Simulation summary

1. tetragonal BaNi2As2 in I4/mmm: GGA-PBEsol theoretical density 6.960 g/cc, average distance from each atom to its closest neighbor 2.542 Å, a-axis lattice constant 4.067 Å, cell parameter along the c axis 11.67 Å, average distance from the Ni site to its 4 nearest neighbors 2.332 Å [measured: a = 4.144, c = 11.633 Å (powder XRD)]
2. L12 HfPt3 in Pm-3m: GGA-PBEsol cell volume per atom 15.8 Å³/atom [measured: HfPt3 (P63/mmc): volume = 15.83 Å³/atom (diffraction)]
3. As6 B4 Ga1 In1 in Cm, -3% axial strain in the [001] direction: GGA-PBEsol computed E_g (direct) 0.383 eV
4. silver thallium gallium sulfide Ag3TlGa2S6 in I-4, lattice fixed to that of Ag3TlGa2Se6: HSE computed band gap 1.18 eV
5. calcium silver zinc phosphide Ca3Ag2Zn2P4 in P-3m1: r²SCAN mean density of states in a window of roughly ±0.4 eV centred on E_F 0.068 states/eV per atom
6. VMnFeMg intermetallic in F-43m: GGA-PBEsol (remark: doubtful) θ_D from the mean sound velocity 469.2 K
7. KAu2AsO4 in I222: GGA-PBEsol θ_D from the mean sound velocity 139.5 K
8. ScHfTaO6 in P-31c, -2.25% biaxial strain in the (0001) plane: GGA-PBEsol strain energy 15.50 meV/atom, mean in-plane stress (negative in compression) -9.171 GPa
9. lanthanum arsenide La2As in I4/mmm: PBEsol+SOC mean density of states in a window of roughly ±0.2 eV centred on E_F 1.322 states/eV per atom
10. tin silicide Sn3Si in Imm2: GGA-PBEsol theoretical density 5.235 g/cc, average distance from each atom to its closest neighbor 2.617 Å, a-axis lattice constant 4.416 Å, b 14.45 Å, cell parameter along the c axis 7.637 Å, average distance from the Sn site to its 4 nearest neighbors 2.749 Å
11. V3Fe intermetallic in Pm-3n: LDA mean density of states in a window of roughly ±0.2 eV centred on E_F 0.818 states/eV per atom
12. Ni3Pd2Al intermetallic in C2/m: EAM (force field) (remark: without LO-TO splitting) highest-frequency Γ mode without LO–TO splitting 288 cm^-1
13. Hg3Ag intermetallic in Pmm2: SevenNet-l3i5 (machine-learned potential) (remark: doubtful: it relaxed to a cell whose proportions differ from the given one's by over 8%; without LO-TO splitting) highest-frequency Γ mode without LO–TO splitting 96 cm^-1
14. cesium gold arsenide Cs2AuAs in Cmcm: MS2 electron band mass 0.45 m₀
15. zinc tungsten oxide (ZnWO4) in I4_1/a: LAK computed band gap 2.49 eV
16. magnesium lead tin telluride MgPbSnTe3 in P3m1: BEEF-vdW (remark: doubtful: the gap is so narrow that the bands may be inverted) orientationally averaged effective hole mass (harmonic average) 0.183 m₀
17. WMoIrCu intermetallic in Pmm2, 20 GPa: r²SCAN distance from iridium to the furthest atom in its first coordination sphere 2.779 Å, volume change -5.855 %
18. tantalum cobalt aluminum arsenide Ta2Co2AlAs in Pmn2_1: GGA-PBEsol total-energy difference E − E(ordered I-42d) 12.30 meV/atom
19. rubidium lithium cadmium fluoride Rb2LiCdF6 in Fm-3m, +1% biaxial strain parallel to (001): GGA-PBEsol mean density of states in a window of roughly ±0.2 eV centred on E_F 0.746 states/eV per atom, strain energy 0.330 meV/atom, mean in-plane stress (negative in compression) 0.615 GPa
20. RuCo2Ni intermetallic in Cm, +4.5% biaxial strain parallel to (010): r²SCAN mean density of states in a window of roughly ±0.2 eV centred on E_F 1.043 states/eV per atom, Fermi velocity averaged over the Fermi surface 2.805 10⁵ m/s, spin polarization near the Fermi level -56.82 %, largest atomic spin magnetic moment 2.012 μB
21. LiNbS2 in P-6m2: GGA-PBEsol elastic tensor component C13 35.63 GPa, elastic tensor component C33 170.4 GPa, elastic tensor component C44 4.78 GPa, ν_VRH 0.354
22. hafnium ruthenium germanide Hf2RuGe2 in P4/mbm: r²SCAN+SOC enthalpy of formation -0.73 eV per atom
23. Co2NiAg3 intermetallic in P3m1, +1% biaxial strain parallel to (0001): r²SCAN magnetization M 0.75 μB/atom
24. Ge1 Se2 Sn1 Y4 in P2/m: PET-OMAD-S (machine-learned potential) (remark: without LO-TO splitting) highest-frequency Γ mode without LO–TO splitting 201 cm^-1
25. C3H3N7S3 in P-1: HISS computed band gap 2.15 eV
26. yttrium hexaboride (YB6) in Pm-3m, +1% axial strain in the [111] direction: PET-MAD-S 1.6 (machine-learned potential) strain energy 0.405 meV/atom, uniaxial stress σ (positive in tension) 1.320 GPa
27. cobalt nickel silicide CoNiSi2 in P2_1, strained +1.8% in shear between [010] and [001]: GGA-PBEsol mean density of states in a window of roughly ±0.2 eV centred on E_F 0.407 states/eV per atom, strain energy 1.116 meV/atom, shearing stress 1.822 GPa
28. α-krypton(II) fluoride: r²SCAN+rVV10 computed E_g (direct) 3.469 eV
29. Pt7Pd2 intermetallic in P-62m: EAM (force field) elastic tensor component C44 26.19 GPa, ν_VRH 0.420, aggregate compressional wave velocity V_P 3.862 km/s, S-wave velocity of the polycrystalline material 1.433 km/s, θ_D from the mean sound velocity 195.5 K
30. Ni5FeCo4 in P4/mmm, on the lattice of Mn5FeCo4: r²SCAN mean density of states in a window of roughly ±0.2 eV centred on E_F 1.090 states/eV per atom, spin polarization near the Fermi level -73.57 %, elastic tensor component C11 146.2 GPa, elastic tensor component C12 153.5 GPa, elastic tensor component C13 150.9 GPa, elastic tensor component C33 160.0 GPa
31. CuAg intermetallic in Pmma: MACE-MPA-0 (machine-learned potential) enthalpy of formation 0.10 eV per atom
32. lithium ytterbium selenide LiYbSe2 in R-3m: HSEsol (remark: without LO-TO splitting) highest-frequency Γ mode without LO–TO splitting 264 cm^-1